Calculated properties

CrPbO4 [Cmmm] (+1% biaxial strain in the (001) plane) was studied in GGA-PBEsol, where its DOS within ~0.2 eV of EF equals 0.387 states/eV per atom, its degree of spin polarisation around EF equals 95.20 %, its largest local magnetic moment (spin contribution) equals 1.995 μB, its strain energy per atom equals 1.420 meV per atom and its average of the two in-plane principal stresses (tension taken as positive) equals 2.418 GPa.

C3 Nb2 Si1 Ta2 [R3m] (+1.5% strain applied along the [0001] axis) was studied in r²SCAN, where its DOS within ~0.2 eV of EF equals 0.482 states/eV per atom.

Within rev-vdW-DF2, Au1 Ge2 Sb1 Te5 [P3m1] ((0001) in-plane biaxial strain of -1%) is found to have a DOS within ~0.2 eV of EF of 0.622 states/eV per atom and a strain energy per atom of 1.312 meV per atom.

Co2 Fe1 Ni1 [P4mm] (constrained to the FeCo2Pd lattice) was studied in r²SCAN, where its DOS within ~0.2 eV of EF equals 0.899 states/eV per atom, its mean Fermi velocity ⟨vF⟩ equals 3.190 10⁵ m/s, its degree of spin polarisation around EF equals -72.67 % and its largest local magnetic moment (spin contribution) equals 3.070 μB.

TiRh [P4/mmm] (+1.2% biaxial strain in the (001) plane) was studied in rSCAN, where its DOS within ~0.2 eV of EF equals 1.156 states/eV per atom and its mean Fermi velocity ⟨vF⟩ equals 3.685 10⁵ m/s.

Ge2 Ni1 Zr1 [Pmn21] was studied in rSCAN, where its DOS within ~0.2 eV of EF equals 0.394 states/eV per atom.

C1 Ge1 Si1 Sn1 [Pmm2] (external pressure of 4 GPa) was studied in GGA-PBEsol, where its DOS within ~0.2 eV of EF equals 0.250 states/eV per atom and its mean Fermi velocity ⟨vF⟩ equals 8.670 10⁵ m/s.

Within GGA-PBEsol, Al1 Lu1 Ni1 Re1 [F-43m] ((001) in-plane biaxial strain of +3.6%) is found to have a DOS within ~0.2 eV of EF of 0.836 states/eV per atom, a strain energy per atom of 20.46 meV per atom and an average of the two in-plane principal stresses (tension taken as positive) of 6.237 GPa.

Au1 Sc1 Zn2 [Fm-3m] was studied in GGA-PBE, where its DOS within ~0.2 eV of EF equals 0.332 states/eV per atom and its mean Fermi velocity ⟨vF⟩ equals 6.421 10⁵ m/s.

Within GGA-PBEsol, Cd3 Pt3 Sb1 Sn1 [Pmm2] is found to have a DOS within ~0.2 eV of EF of 0.310 states/eV per atom.

Cu9 Ni1 [P-6m2] (+2% strain applied along the [11-20] axis) was studied in GGA-PBEsol, where its DOS within ~0.2 eV of EF equals 0.411 states/eV per atom, its largest local magnetic moment (spin contribution) equals 0.000 μB and its σ_uniaxial (tensile > 0) equals 3.628 GPa.

Within GGA-PBEsol, CuAl4 [Ccce] is found to have a DOS within ~0.2 eV of EF of 0.332 states/eV per atom.

Ag1 Cu1 In1 Sn1 [Pm] ((001) in-plane biaxial strain of -2.4%) was studied in LDA, where its DOS within ~0.2 eV of EF equals 0.336 states/eV per atom, its strain energy per atom equals 5.560 meV per atom and its average of the two in-plane principal stresses (tension taken as positive) equals -1.906 GPa.

Ag3 Al5 [P4/mmm] (under biaxial strain of +3% in the (001) plane, other dimensions fixed) was studied in r²SCAN, where its DOS within ~0.2 eV of EF equals 0.329 states/eV per atom and its average of the two in-plane principal stresses (tension taken as positive) equals 6.019 GPa.

HfSeTe [P-3m1] (on the lattice of MoSeTe) was studied in LDA, where its DOS within ~0.2 eV of EF equals 0.772 states/eV per atom.

Experimentally, FeNi3 (Pm-3m) has an ordered moment of 2.97 μB (for Fe, neutron diffraction). FeNi3 [Cmmm] was studied in PW91, where its DOS within ~0.2 eV of EF equals 1.039 states/eV per atom, its degree of spin polarisation around EF equals -70.74 % and its largest local magnetic moment (spin contribution) equals 2.772 μB.

PdAu [R-3m] (+2.4% uniaxial strain along [1-100]) was studied in r²SCAN (remark: doubtful: the average over energy may be far from the value at the Fermi level itself, and can even change the other way), where its DOS within ~0.2 eV of EF equals 0.594 states/eV per atom.

Within BLYP, Al1 Co1 Ni1 Ti1 [P4mm] is found to have a DOS within ~0.2 eV of EF of 0.861 states/eV per atom, a mean Fermi velocity ⟨vF⟩ of 2.618 10⁵ m/s, a degree of spin polarisation around EF of 2.52 % and a largest local magnetic moment (spin contribution) of 0.562 μB.

AlCu [Cmmm] (on the lattice of CoCu) was studied in GGA-PBEsol, where its DOS within ~0.2 eV of EF equals 0.238 states/eV per atom and its mean Fermi velocity ⟨vF⟩ equals 9.423 10⁵ m/s.

Ni1 Ru1 [Pm-3m] (constrained to the NiAl lattice) was studied in GGA-PBEsol, where its DOS within ~0.2 eV of EF equals 1.096 states/eV per atom, its mean Fermi velocity ⟨vF⟩ equals 4.336 10⁵ m/s, its largest local magnetic moment (spin contribution) equals 0.000 μB, its free-carrier plasma energy averaged over all directions equals 7.561 eV and its ρ × λ (directional average) equals 4.623 10⁻¹⁶ Ω m².

Bi1 Mg2 Te2 [P63/mmc] was studied in r2SCAN+D3(BJ), where its DOS within ~0.2 eV of EF equals 0.800 states/eV per atom.

C3 Ge2 Si4 Ta1 [P3m1] (external pressure of 0.5 GPa) was studied in GFN1-xTB (tight binding), where its DOS within ~0.2 eV of EF equals 0.413 states/eV per atom.

Within GGA-PBEsol, Ag3 Au3 Ga2 [P-6m2] is found to have a DOS within ~0.2 eV of EF of 0.352 states/eV per atom.

AgInSe2 (AISe) [R3m] was studied in r²SCAN, where its DOS within ~0.2 eV of EF equals 0.159 states/eV per atom and its ΔE (vs. I-42d phase) equals 83.08 meV per atom.